DFT results

cubic diamond (C), (1 1 0)-oriented surface, 13.8 Å slab, dangling bonds saturated with H by PBEsol -> ionization potential 2.98 eV
γ-CuI (F-43m), (110) surface, 19.0 Å film by LDA -> ionization potential 4.90 eV [experiment: CuI (F-43m): ionisation energy 5.2 eV]
ordered Ge0.5Si0.5P, 2D slab by PBE+D3 -> ionization potential 5.84 eV
wurtzite LiBr, (10-10)-oriented surface, 14.3 Å thin film by HSE06 -> ionization potential 7.95 eV
ordered In0.6Al0.4P (R3m), (11-20)-oriented surface, 8.1 Å thin film by PBEsol -> ionization potential 5.45 eV
CdSbSe3 (C2/m), sheet, 1 layer by PBE+D3(BJ) -> ionization potential 5.71 eV
antifluorite Li2O, (1 1 1)-oriented surface, 13.4 Å thin film by PBEsol -> ionization potential 3.98 eV
ZrSSe, sheet by PBE -> ionization potential 5.79 eV
ordered W0.5Mo0.5SeTe (Pmn21), 2D slab, 1 layer thick by r2SCAN+rVV10 (remark: doubtful) -> ionization potential 4.61 eV
BP (P63/mmc), 2D slab, 5 monolayers by rev-vdW-DF2 -> ionization potential 5.34 eV
HfThSi2O8 (I-4m2), (1 0 0)-oriented surface, 6.9 Å thin film by PBEsol -> ionization potential 7.10 eV
MgPbSeTe (R3m), (11-20) surface, 6.4 Å film by HSE06@PBE -> ionization potential 4.96 eV
ordered GeSe0.5S0.5 (Pmc21), 2D slab, 1 layer thick by LDA -> ionization potential 4.92 eV [experiment: GeSe0.5S0.5 (alloy, Pnma): ionisation energy 5.6 eV (XPS)]
GaAl2SbAs2 (P3m1), (11-20)-oriented surface, 4.2 Å thin film by rev-vdW-DF2 -> ionization potential 5.51 eV
Bi3SbSeTe5 (Cm), sheet, 2 layers by r2SCAN+D3(BJ) (remark: doubtful) -> ionization potential 4.90 eV
MoSeTe (P3m1), 2D slab, 2 monolayers by HSE06@PBE -> ionization potential 4.37 eV